First-principles data

crystal  symmetry  case  measured  theory  average volume per atom [Å^3/atom]
cubic MgZr3N  No. 221  -  -  PBEsol  18.0
tetragonal IrRh3  No. 139  -  -  HISS  13.5
tetragonal Ta2NbC2Si  No. 107  -  -  MS0  14.0
monoclinic Sc2AlN3  No. 11  -  -  r2SCAN  10.4
Li2AgAuS2  C2/m  -  -  SevenNet-0+D3(BJ) (machine-learned potential)  18.2
trigonal Bi4S4I3Cl  No. 156  -  -  rVV10  32.5
CaC2-II  C2/c  -  CaC2 (P-1): volume = 16.32 Å³/atom (diffraction)  SCAN+rVV10  15.9
trigonal NaLi2ScP2  No. 164  -  -  mBEEF  16.5
rhombohedral Hg2Zn3S2Se3  No. 160  -  -  PBE0  24.2
orthorhombic Y2ScInN4  No. 65  under uniaxial strain of -2% in the [010] direction  -  PBEsol  13.0
wolframite indium niobate  -  -  volume = 11.96 Å³/atom (diffraction)  PET-OMAD-S (machine-learned potential)  12.1
cubic Ra2ZrSnO6  No. 225  +1% biaxial strain parallel to (001)  -  PBEsol  14.9
AlSbO3  R3m  -  -  vdW-DF-C09  11.2
tetragonal RuPt2Zn  No. 119  -  -  TM  14.2
tetragonal Ga2BAs3  No. 119  +1.5% biaxial strain parallel to (001)  -  PBEsol  19.8
rhombohedral Zn2ScGa3O8  No. 166  -  -  LDA  10.5